Simulation summary

Cd5OTe4 in I-4m2, -1.2% uniaxial strain along [001] by OFR2 → calculated lowest direct bandgap 0.637 eV
tetragonal Cu2 Li1 Y2 in P4/mbm, No. 127 by PET-OMat-S (machine-learned potential) → c44 20.56 GPa, Poisson's ratio (Voigt–Reuss–Hill average) 0.377
Ca2CrO4 in I4/mmm by WC (remark: doubtful: it includes the strain energy of another functional's geometry) → formation energy from the elements -2.80 eV per atom
Ag4TeO4S in P213, at 20 GPa by PBEsol → V/N 13.2 Å^3/atom
tetragonal Co1 Pt6 Sn1 in P4/mmm, No. 123 by PET-OMat-S (machine-learned potential) → formation energy from the elements -0.19 eV per atom
cubic As3 P1 Pu4 in Pm3̄m, No. 221 by HSE06 → density of states within about 0.2 eV of the Fermi energy 0.874 states/eV per atom, spin polarization near the Fermi level 95.32 %, largest on-site spin moment 4.836 μB
trigonal S2 Sc3 Te1 in P3̄m1, No. 164 by rev-vdW-DF2 → V/N 22.2 Å^3/atom
PtAlIn in P4/nmm by PBEsol → density of states within about 0.2 eV of the Fermi energy 0.383 states/eV per atom
NbMoCu2Al4 in P-4m2 by r2SCAN → V/N 14.6 Å^3/atom
cubic C1 Li1 Ru3 in Pm3̄m, No. 221 by SevenNet-l3i5 (machine-learned potential) (remark: without LO-TO splitting) → highest optical phonon frequency at Γ 572 1/cm
trigonal Ca3 O9 Sr1 Ta2 in P3̄m1, No. 164 by LDA → calculated E_gap 3.03 eV
cubic O2 Si1 in Ia3̄d, No. 230, (111)-plane biaxial strain: +0.75% by DD-PBE0 → calculated E_gap 10.62 eV [experiment: unstrained O2 Si1 (amorphous, fused silica): band gap = 9.0 eV (298 K)]
cubic Cl6 Mn1 Rb2 in Fm3̄m, No. 225, up-up-down-down spin configuration by r2SCAN → magnetic moment per atom 0.00 Bohr magnetons per atom
NbO3 in P21/m by MACE-MPA-0 (machine-learned potential) (remark: doubtful: it includes the strain energy of another functional's geometry) → formation energy from the elements -1.90 eV per atom
Ba2CaSb2 in P-3m1 by r2SCAN → V/N 41.4 Å^3/atom
tetragonal Ga2 Mn1 Nd2 Re1 in P4̄m2, No. 115 by r2SCAN → density of states within about 0.2 eV of the Fermi energy 1.857 states/eV per atom, spin polarization near the Fermi level 53.24 %, largest on-site spin moment 3.456 μB
tetragonal Al2 Ga2 N5 Sc1 in I4̄m2, No. 119, 0% unlike-species pairs, Imm2 ordering by PBEsol (remark: doubtful: it relaxed to a cell whose proportions differ from the given one's by over 8%) → ΔE relative to the Imm2 ordered structure (40% unlike pairs) -0.633 meV/atom
trigonal Mn1 S2 Zn1 in P3m1, No. 156, ferromagnetic order by SCAN → formation energy from the elements -0.97 eV per atom
monoclinic Cr1 H6 Li3 in C2/m, No. 12 by HSE06 → calculated E_gap 3.94 eV
rhombohedral Bi8 Te3 in R3̄m, No. 166, under 4 GPa pressure by r2SCAN → V/N 32.8 Å^3/atom
UFe5Si3 in P4/mmm by PBEsol (remark: doubtful) → lattice parameter along the a axis 3.869 Å, c 7.465 Å, mass density 8.938 g/cm3, average nearest-neighbour interatomic distance 2.364 Å
rhombohedral Si2 Sn3 in R3̄m, No. 166, (0001)-plane biaxial strain: -2% by r2SCAN → lattice strain perpendicular to the (0001) planes 1.029 %
tetragonal Al1 Ni5 Se2 in I4/mmm, No. 139, (001)-plane biaxial strain: +0.75% by r2SCAN+D3(BJ) → V/N 14.3 Å^3/atom
tetragonal B2 Nb3 in P4/mbm, No. 127, (001)-plane biaxial strain: +1.2% by PBEsol → V/N 12.6 Å^3/atom
tetragonal Au2 K1 P1 in I4̄2d, No. 122 by r2SCAN → V/N 30.6 Å^3/atom
orthorhombic N3 V1 Zr2 in Immm, No. 71, uniaxially strained by -0.5% along [100] by r2SCAN → calculated E_gap 0.00 eV
rhombohedral Bi1 Br3 in R3̄, No. 148 by HSE06+D3 → V/N 37.4 Å^3/atom [experiment: Bi1 Br3 (C2/m): volume = 36.37 Å³/atom (diffraction)]
Ni2Se3 in R-3m by rev-vdW-DF2 → V/N 17.3 Å^3/atom
SnSiO4 in R3m by r2SCAN → effective mass of electrons 0.59 m₀
orthorhombic Co1 Fe6 Ni1 in Cmmm, No. 65 by HSE06 → magnetic moment per atom 2.50 Bohr magnetons per atom
InGaTi5Sb7 in R3m by LDA → magnetic moment per atom 0.11 Bohr magnetons per atom
C24H18N6 in P-1, at 1.5 GPa by vdW-DF3-opt1 → V/N 8.6 Å^3/atom [experiment: C24H18N6 (P-1) at ambient pressure: volume = 10.20 Å³/atom (298 K, diffraction)]